{"compound": "K2ScTlI6", "space_group": "R3", "system": "neutral I vacancy (site 2 of 2), 30-atom cell", "method": "DFT (PBEsol)", "net spin moment of the cell [μB]": 1, "largest spin moment on one atom [μB]": 0.341}
{"compound": "Be2Cu4Sn2PS7", "space_group": "Ima2", "system": "intermediate pair configuration", "method": "hybrid DFT (HSE06)", "remark": "doubtful: it includes the strain energy of another functional's geometry", "interaction energy of the pair (negative for attraction) [eV]": -0.358}
{"compound": "PdTe2", "space_group": "P-3m1", "method": "HSEsol", "density of states within about 0.4 eV of the Fermi level [states/eV per atom]": 0.390}
{"compound": "MgPt3", "space_group": "I4/mmm", "system": "neutral Mg vacancy (V_Mg), supercell of 32 atoms", "method": "DFT (PBEsol)", "density of states within about 0.4 eV of the Fermi level [states/eV per atom]": 0.731}
{"compound": "MgPd7As2Te2", "space_group": "I4/mmm", "system": "Cl at the Te position (Cl_Te), 1/4 substitution", "method": "N12", "density of states within about 0.4 eV of the Fermi level [states/eV per atom]": 0.451}
{"compound": "Hg2Sb12Se7Te14", "space_group": "P1", "system": "dopants close together", "method": "rVV10", "shortest distance between the two Hg atoms [Å]": 4.329}
{"compound": "Ca5Pt2", "space_group": "C2/c", "system": "(001) surface, 11.2 Å film", "method": "vdW-DF3-opt1", "theoretical band gap [eV]": 0.00}
{"compound": "Al5GaP2As4", "space_group": "C2", "method": "DFT (r2SCAN)", "bulk modulus [GPa]": 93}
{"compound": "LaZnHfAs3", "space_group": "P21/m", "system": "neutral As vacancy (V_As) (next to 2 Hf, 3 La and 1 Zn), supercell of 24 atoms", "method": "optB88-vdW", "density of states within about 0.4 eV of the Fermi level [states/eV per atom]": 0.187}
{"compound": "CdSnP2 chalcopyrite", "system": "Ag at the Cd position (Ag_Cd), 1/8 substitution", "method": "r²SCAN+SOC", "substitution energy [eV]": 1.35}
{"compound": "Ca3AuIn3Ge2", "space_group": "P31m", "system": "neutral B at an interstitial site (B_i), supercell of 27 atoms", "method": "r²SCAN+rVV10", "density of states within about 0.4 eV of the Fermi level [states/eV per atom]": 0.290}
{"compound": "Mn4Fe2GeSi", "space_group": "P-4m2", "system": "neutral Si on the Mn site (Si_Mn) (site 3 of 3), 32-atom cell, μ_i = μ_i(pure element)", "method": "DFT (r2SCAN)", "remark": "doubtful: the cell may not be fully relaxed", "formation energy [eV]": 0.08}
{"compound": "HfCu4Zn4", "space_group": "I4/mmm", "system": "(110) surface, 11.9 Å film", "method": "DFT (r2SCAN)", "theoretical band gap [eV]": 0.00}
{"compound": "MgZn3Te4", "space_group": "P3m1", "system": "(11-20) surface, 8.7 Å film", "method": "hybrid DFT (HSE06)", "electron affinity [eV]": 3.00}
{"compound": "TaO2(010) surface", "space_group": "P21/c", "system": "4.8 Å thick film", "method": "optB88-vdW", "ionization energy [eV]": 4.96}
{"compound": "Hf2ZrTiSe8", "space_group": "P1", "system": "neutral Se vacancy (V_Se) (site 6 of 8), 24-atom cell, μ_i = μ_i(pure element)", "method": "rVV10", "remark": "doubtful: it relaxed to a cell whose proportions differ from the given one's by over 8%", "formation energy [eV]": 2.80}
{"compound": "CaY2As2", "space_group": "P4/mbm", "system": "(100) surface, 11.6 Å film", "method": "WC", "density of states within about 0.2 eV of the Fermi level [states/eV per atom]": 0.527}
{"compound": "Zr4NbN4", "space_group": "I4/m", "system": "(100) surface, 3.5 Å film", "method": "vdW-DF3-opt1", "theoretical band gap [eV]": 0.00}
{"compound": "CdHg2Te3(010) surface", "space_group": "Cc", "system": "6.9 Å thick film", "method": "hybrid DFT (HSE06)", "electron affinity [eV]": 3.75}
{"compound": "zinc-blende BePo", "space_group": "F-43m", "method": "DFT (r2SCAN)", "theoretical band gap [eV]": 1.97}
{"compound": "rock-salt CdSe", "system": "Zn at the Cd position (Zn_Cd), 1/16 substitution", "method": "DFT (r2SCAN)", "density of states within about 0.4 eV of the Fermi level [states/eV per atom]": 0.247}
{"compound": "Mg2Cd3Te5(100) surface", "space_group": "I-4m2", "system": "4.6 Å thick film", "method": "DFT (r2SCAN)", "surface energy [J/m²]": 0.27}
{"compound": "Cs2GeBr5I", "space_group": "I4mm", "method": "hybrid DFT (HSE06)", "electron effective mass [electron masses]": 0.46}
{"compound": "chalcopyrite AgAlS2", "space_group": "I-42d", "system": "Pd at the Al position (Pd_Al), 1/8 substitution", "method": "DFT-LDA", "remark": "doubtful: the moment doesn't fit the electron count, so bands are partly filled on this k-mesh", "theoretical widest gap near the Fermi level [eV]": 1.288, "theoretical gap between filled and empty levels [eV]": 0.000, "lab value": "undoped AgAlS2 (I-42d): band gap 3.13 eV (single crystal, room-temperature gap)"}